Computed values

low quartz (silicon dioxide) | WC | average volume per atom: 13.0 Å3/atom; vs experiment: volume = 12.55 Å³/atom (diffraction)
RuWO₅ (Amm2), (100) biaxial strain, ε = -1.5% | DFT-PBEsol | average volume per atom: 12.4 Å3/atom
MoReSe4 (P-6m2) | DFT-PBE (remark: doubtful: it includes the strain energy of another functional's geometry) | E_form: -0.32 eV atom⁻¹
beta-germanium(IV) nitride, (0001) biaxial strain, ε = +1% | DFT-PBE | cell length a: 8.211 Å | c lattice constant: 3.101 Å | ρ: 5.024 g/cc | mean nearest-neighbor separation: 1.861 Å | d_min(Ge–first shell): 1.861 Å | distance from germanium to the furthest atom in its first coordination sphere: 1.877 Å; vs experiment: unstrained Ge3N4 (hexagonal): density = 5.25 g/cm³ (powder, 298 K); unstrained Ge3N4 (β, P63/m): a = 8.028, c = 3.077 Å
NaAgTa₂O₆ (R3), at p = 2 GPa | DFT-PBE | effective mass of electrons: 0.47 m₀
NbTi₃O₈ (P2/m) | GFN1-xTB (tight binding) | DOS within ~0.4 eV of EF: 0.338 states/eV per atom | total energy with respect to the C2/m structure: -20.82 meV per atom
Ga4PN3 (P-43m), +2% biaxial strain in the (111) plane | DFT-PBEsol | average volume per atom: 13.7 Å3/atom
Cs₄V₂S₅ (Cm) | PET-OMat-S (machine-learned potential) (remark: without LO-TO splitting) | ω_max(Γ): 464 cm-1
HfTiGe₂ (Pmmn) | DFT-PBE | DOS within ~0.4 eV of EF: 0.502 states/eV per atom
D023 Pd₃Tl | DFT-PBE (remark: doubtful) | DOS within ~0.2 eV of EF: 0.341 states/eV per atom
Ba₃B₂As₄ (P2₁2₁2₁), at p = 4 GPa | DFT-PBEsol | cell length a: 4.505 Å | lattice parameter b: 13.11 Å | c lattice constant: 16.33 Å | ρ: 5.051 g/cc | mean nearest-neighbor separation: 2.263 Å | d_min(B–first shell): 1.850 Å
RuCuAl₂ (Amm2) | DFT-PBEsol | cell length a: 3.027 Å | lattice parameter b: 5.953 Å | c lattice constant: 17.42 Å | ρ: 6.937 g/cc | mean nearest-neighbor separation: 2.543 Å | d_min(Cu–first shell): 2.575 Å
LuMnHg₂ (P4/mmm), (100) biaxial strain, ε = -2% | DFT-PBEsol | magnetic moment: 0.00 μ_B/atom
FeNbS₂Se₂ (P-6m2) | DFT-PBEsol | magnetic moment: 0.27 μ_B/atom
ScGaAl₂N₄ (P4mm), -3% axial strain in the [100] direction | DFT-PBEsol | average volume per atom: 9.3 Å3/atom
GeSi3 (P3m1), +2% biaxial strain in the (10-10) plane, other dimensions held | GFN1-xTB (tight binding) | calculated minimum direct band gap: 0.655 eV
L12 ScPt₃ | DFT-PBE | elastic constant C44: 115.7 GPa | ν_VRH: 0.297 | polycrystalline longitudinal elastic wave velocity vl: 4.473 km/s | transverse elastic wave velocity in the polycrystal: 2.404 km/s | Debye temperature derived from elastic moduli: 316.8 K
Ga6AlP2As5 (R3m), -2% uniaxial strain along [0001] | DFT-PBEsol | average volume per atom: 21.7 Å3/atom
LaAl₂Ge₂ (P-3m1) | DFT-PBEsol | average volume per atom: 22.0 Å3/atom; vs experiment: volume = 22.43 Å³/atom (diffraction)
GaAl₃O₆ (R3) | HSE06@PBE | calculated band-gap energy: 6.99 eV; vs experiment: GaAl3O6 (alloy, R-3c): band gap = 7.88 eV (film, XPS energy-loss onset)
InGa2As2Sb (Imm2), +2% biaxial strain in the (001) plane | DFT-PBEsol | distance from antimony to the furthest atom in its first coordination sphere: 2.771 Å | lattice strain Δd/d0 of the (001) planes: -1.973 %
In₃P₂As (C222₁) | PBEsol+D3 | calculated band-gap energy: 0.39 eV
YCu₂Lu (Fm-3m) | DFT-PBE | DOS within ~0.2 eV of EF: 0.535 states/eV per atom | mean magnitude of the group velocity on the Fermi surface: 5.206 10⁵ m/s | GH: 36.65 GPa | E_VRH: 94.47 GPa | elastic constant C11: 122.2 GPa | elastic constant C12: 50.70 GPa
rock-salt scandium phosphide, at p = 12 GPa | DFT-PBE | DOS within ~0.2 eV of EF: 0.129 states/eV per atom